Calculated properties

1. delafossite CuGaO₂: PBE0 unit-cell edge length a 2.980 angstrom, cell parameter along the c axis 17.128 angstrom; vs lab value: a = 3.028, c = 17.112 Å (diffraction)
2. RbSc(SeO3)2 [P63mc]: BEEF-vdW unit-cell edge length a 5.704 angstrom, cell parameter along the c axis 12.830 angstrom; vs lab value: a = 5.593, c = 12.233 Å (298 K, diffraction)
3. 2-MnP4 [P-1]: SCAN unit-cell edge length a 5.079 angstrom, lattice parameter b 5.795 angstrom, cell parameter along the c axis 5.829 angstrom, unit-cell parameter α 107.28 °, angle β between lattice vectors a and c 115.88 °, γ 93.71 °; vs lab value: a = 5.861, b = 5.104, c = 5.836 Å (diffraction, on the paper's own axes)
4. BaNaO₉P₃ [P2₁2₁2₁]: HSE06+D3 unit-cell edge length a 5.703 angstrom, lattice parameter b 11.002 angstrom, cell parameter along the c axis 12.187 angstrom; vs lab value: a = 5.785, b = 11.055, c = 12.278 Å (diffraction, on the paper's own axes)
5. S₃SnTl₂ [C2/m]: vdW-DF-cx unit-cell edge length a 22.798 angstrom, lattice parameter b 3.849 angstrom, cell parameter along the c axis 7.322 angstrom, angle β between lattice vectors a and c 94.21 °
6. Bi7O5F11 [C2]: r2SCAN unit-cell edge length a 13.547 angstrom, lattice parameter b 5.536 angstrom, cell parameter along the c axis 9.178 angstrom, angle β between lattice vectors a and c 95.73 °; vs lab value: a = 13.524, b = 5.529, c = 9.189 Å (293 K, powder X-ray diffraction, on the paper's own axes)
7. cubic RbBH4 [F-43m]: r²SCAN+rVV10 unit-cell edge length a 6.861 angstrom
8. EuO [Fm-3m]: rev-vdW-DF2 unit-cell edge length a 5.016 angstrom; vs lab value: a = 5.141 Å
9. ilmenite (FeO₃Ti): revPBE unit-cell edge length a 5.109 angstrom, cell parameter along the c axis 14.310 angstrom; vs lab value: a = 5.093, c = 14.055 Å (ilmenite, 298 K, X-ray diffraction)
10. tetragonal Cr₅Si₃: rev-vdW-DF2 unit-cell edge length a 9.040 angstrom, cell parameter along the c axis 4.559 angstrom; vs lab value: a = 9.188, c = 4.65 Å (T1 tetragonal)
11. hardystonite (Ca₂O₇Si₂Zn): HSE06 unit-cell edge length a 7.834 angstrom, cell parameter along the c axis 5.011 angstrom; vs lab value: a = 7.87, c = 5.01 Å (melilite, 298 K, X-ray diffraction)
12. Au₂Sc [I4/mmm]: r²SCAN+D4 unit-cell edge length a 3.528 angstrom, cell parameter along the c axis 8.734 angstrom; vs lab value: a = 3.508, c = 8.725 Å (MoSi2 type)
13. Ba3Ho2P4S16 [Pbcn]: HSE06 unit-cell edge length a 19.318 angstrom, lattice parameter b 10.377 angstrom, cell parameter along the c axis 12.704 angstrom; vs lab value: a = 19.088, b = 10.248, c = 12.565 Å (293 K, diffraction, on the paper's own axes)
14. AlO₃Y [Pnma]: PBE0 unit-cell edge length a 5.328 angstrom, lattice parameter b 7.360 angstrom, cell parameter along the c axis 5.167 angstrom; vs lab value: a = 3.68 Å (perovskite, cubic or pseudocubic cell, on the paper's own axes)
15. dolomite CaMg(CO3)2 [R-3]: rev-vdW-DF2 unit-cell edge length a 4.830 angstrom, cell parameter along the c axis 15.924 angstrom; vs lab value: a = 4.808, c = 16.01 Å (dolomite, 299 K, X-ray diffraction)
16. CdIn₂S₄ [Fd3̄m]: r²SCAN+D3 unit-cell edge length a 10.867 angstrom; vs lab value: a = 10.797 Å